Simulation summary

Compound & Space group & Case & Theory & Remark & Result & experiment \\
\hline
RbLiCdS2 & I-4m2 & neutral Li vacancy, 25-atom cell, from the pure elements & SCAN+rVV10 & doubtful: it includes the strain energy of another functional's geometry & ΔE_f 3.40 eV & - \\
Sr5Cu3 & Fmmm & neutral Cu vacancy (9-fold site), 32-atom cell & SOGGA11 & - & density of states N(E) averaged over approximately E_F ± 0.4 eV 0.807 states/eV per atom & - \\
Li2BaCaP2 (lithium barium calcium phosphide) & No. 164 & - & r²SCAN & - & CBM effective mass 0.49 m0 & - \\
double perovskite Cs2NaBiCl6 & - & - & HSE06 & - & calculated width of the largest electronic gap close to E_F 4.679 eV; calculated energy gap between occupied and unoccupied states 4.679 eV & optical gap = 3.1 eV (powder, diffuse reflectance) \\